DFT results

Task: estimate the HSE06 result for Cu4TiO4 (Immm).
Answer: calculated band-gap energy 1.39 eV

Q: What does PBE give for NbAu2 (P6/mmm)?
A: The shear modulus of elasticity is 64.5 GPa and the Young's modulus is 173 GPa.

Task: estimate the r2SCAN result for Ni2ZnAl (P4/mmm).
Answer: crystal density 7.47 g/cm³, E_coh 4.06 eV/atom and DOS(E_F) 0.46 per eV per atom

Task: estimate the r2SCAN+rVV10 result for Cs₄Ge₃Br₁₂ (R3̄m, #166).
Answer: E_form -1.28 eV/atom

Task: estimate the r2SCAN0 result for cesium lithium aluminum fluoride (Cs₂LiAl₃F₁₂) (P4₃32, #212).
Answer: average volume per atom 13.2 Å^3/atom
As measured, Cs2LiAl3F12 (R-3m) has a volume of 13.71 Å³/atom (diffraction).

Task: estimate the PBE result for gadolinium sulfide (Gd₆S₁₁) (P2, #3).
Answer: E_form -1.80 eV/atom

Task: estimate the PBE result for the Mn-Rh-Ir compound Mn₃Rh₂Ir₂ (I4/mmm, #139).
Answer: crystal density 13.27 g/cm³, formation energy with respect to competing phases 31 meV atom⁻¹, E_coh 5.63 eV/atom and DOS(E_F) 0.70 per eV per atom

Task: estimate the HSE06 result for chalcopyrite BeSnAs2 (I-42d).
Answer: magnetic moment 0.00 Bohr magnetons per atom

Q: What does r2SCAN give for Zr3Cu2Zn4 (I41/amd)?
A: The average volume per atom is 16.1 Å^3/atom.

Q: What does r2SCAN give for potassium telluride (K₃Te₇) (C2/m, #12)?
A: The average volume per atom is 39.7 Å^3/atom.

Task: estimate the HSEsol result for cesium silver bismuth chloride (P4/mmm, #123).
Answer: average volume per atom 32.0 Å^3/atom
As measured, Cs2AgBiCl6 (Fm-3m) has a volume of 31.43 Å³/atom (293 K, diffraction).

Q: What does r2SCAN give for uranium iron silicide (UFeSi₂) (Pnma, #62)?
A: The crystal density is 8.93 g/cm³, the E_coh is 5.31 eV/atom and the DOS(E_F) is 0.29 per eV per atom.

Q: What does r2SCAN give for Ta4CoRu2Os (I4/mmm)?
A: The E_form is -0.31 eV/atom.

Q: What does r2SCAN give for BAsS₃ (P2₁3, #198)?
A: The average volume per atom is 30.7 Å^3/atom.

Task: estimate the r2SCAN result for wurtzite-kesterite Ag₂ZnSiS₄.
Answer: E_form -0.61 eV/atom

Task: estimate the HSE06 result for Ba3Tm2S6 (Cmcm) (remark: 4f levels left out).
Answer: calculated lowest direct bandgap 2.57 eV

Q: What does r2SCAN+U give for Mn4Pd9O26 (Pnnm)?
A: The calculated lowest direct bandgap is 0.56 eV.

Q: What does r2SCAN give for boron phosphate (P6₁, #169)?
A: The magnetic moment is 0.00 Bohr magnetons per atom.

Q: What does HSE06 give for rubidium hexafluorotitanate (Fm3̄m, #225)?
A: The magnetic moment is 0.00 Bohr magnetons per atom.

Q: What does PBE give for spinel zinc aluminum selenide?
A: The E_form is -0.80 eV/atom.

Task: estimate the PBE result for the Cs-Pd-Pt compound Cs₆PdPt₂ (Cmcm, #63).
Answer: average volume per atom 41.5 Å^3/atom

Task: estimate the r2SCAN+D4 result for alpha-BiB3O6 (C2).
Answer: magnetic moment 0.00 Bohr magnetons per atom

Q: What does r2SCAN give for barium calcium aluminum fluoride (BaCaAlF₇) (C2/m, #12)?
A: The E_form is -4.12 eV/atom.

Q: What does r2SCAN+D4 give for A-type ytterbium oxide?
A: The magnetic moment is 0.00 Bohr magnetons per atom.

Q: What does r2SCANh give for cobalt trifluoride (Ibam, #72)?
A: The average volume per atom is 13.2 Å^3/atom.
In the lab, CoF3 (R-3c) shows a volume of 12.09 Å³/atom (diffraction).

Task: estimate the r2SCAN result for ScTiSiP (Pmmn, #59).
Answer: magnetic moment 0.00 Bohr magnetons per atom

Task: estimate the r2SCAN result for ZrMnCu2Be2 (Cmmm).
Answer: magnetic moment 0.00 Bohr magnetons per atom

Q: What does r2SCAN give for LaRuRhGa3 (P-6m2)?
A: The E_form is -0.66 eV/atom.

Q: What does r2SCAN give for ZrInGeTe (P4/nmm)?
A: The crystal density is 7.16 g/cm³, the E_coh is 4.20 eV/atom and the DOS(E_F) is 0.29 per eV per atom.

Task: estimate the a learned potential, on a structure that the potential relaxed and DFT didn't result for tantalum iron silicide (Ta₂FeSi₂) (Immm, #71).
Answer: mean atomic volume of the structure optimised with a machine-learned potential and not with DFT 13.93 Å^3/atom, MLIP formation energy (MLIP-relaxed structure, no DFT relaxation) -0.537 eV/atom and ΔE_MLIP vs. competing phases (MLIP-relaxed, not DFT-relaxed) 27 meV atom⁻¹

Q: What does rev-vdW-DF2 give for Bi2TeI (R-3m)?
A: The average volume per atom is 37.9 Å^3/atom.

Task: estimate the r2SCAN result for silver iron sulfide (P1, #1).
Answer: calculated lowest direct bandgap 0.44 eV